DFT results

ordered In0.2Al0.8P0.8Sb0.2 [R3m]
functional: PBEsol
ΔE_f: -0.4 eV/atom

lead niobate [C2/m]
functional: PET-MAD-S 1.6 (machine-learned potential)
shear modulus (VRH average): 41.91 GPa
Hill Young's modulus E_H: 108.4 GPa
Poisson's ratio (Voigt–Reuss–Hill average): 0.293
longitudinal sound velocity v_l (polycrystalline): 4.867 km s⁻¹
polycrystalline shear wave velocity: 2.634 km s⁻¹
Debye temperature from elastic constants: 355.4 K
experimental value: PbNb2O6 (Amm2): longitudinal speed of sound 3300 m/s (poled piezoelectric ceramic); PbNb2O6 (phase not stated): Young's modulus 40 GPa (ceramic)

SnPb3STe3 [Pmm2]
functional: SOGGA11
calculated bandgap: 0.0 eV

Al3InN2PAs [Pmm2]
functional: r2SCAN
volume: 16 Å³/atom

ZrNi5 [Cmmm], +1.6% uniaxial strain along [010], other dimensions held
functional: HSE06
DOS near E_F (about ±0.2 eV): 0.398 states/eV per atom
E(ε) − E(0): 2.385 meV atom⁻¹
longitudinal stress in uniaxial tension (+) or compression (−): 3.927 GPa

Hf2MoIn [P4/mmm]
functional: HSE06
DOS near E_F (about ±0.2 eV): 0.378 states/eV per atom
Fermi-surface average of v_F: 5.307 10⁵ m/s

1T-niobium(IV) telluride [P-3m1], at 2 GPa
functional: r²SCAN+D3(BJ)
lattice parameter a: 3.654 Å
c lattice constant: 6.632 Å
D_calc: 7.539 g/cm³
mean NN distance: 2.782 Å
shortest bond length from Te to its first coordination sphere: 2.782 Å
maximum distance from Te to its first-shell neighbors: 2.782 Å
experimental value: NbTe2 (C2/m) at ambient pressure: density 7.62 g/cm³; NbTe2 (P-3m1): a = 3.66 Å (nanostructure)

Ba3RhO6 [C2/m]
functional: r2SCAN
remark: not the ground state
D_calc: 6.083 g/cm³
mean NN distance: 2.143 Å
lattice parameter a: 10.43 Å
lattice parameter b: 6.040 Å
c lattice constant: 6.325 Å
angle β between the conventional lattice vectors a and c: 123.2 °

Mg2ScPd3 [P4/mmm], +3% uniaxial strain along [110], other dimensions held
functional: sX-LDA
DOS near E_F (about ±0.2 eV): 0.386 states/eV per atom

Sc2IrPd [Cmmm]
functional: HSE06
volume: 17 Å³/atom

Si5C [P-6m2], -3% uniaxial strain along [1-100], other dimensions held
functional: MEAM (force field)
remark: without LO-TO splitting
maximum zone-center phonon frequency (no LO-TO splitting): 817 cm⁻¹

Ti2NiSi2 [P4/mbm]
functional: r²SCAN-L
DOS near E_F (about ±0.2 eV): 0.559 states/eV per atom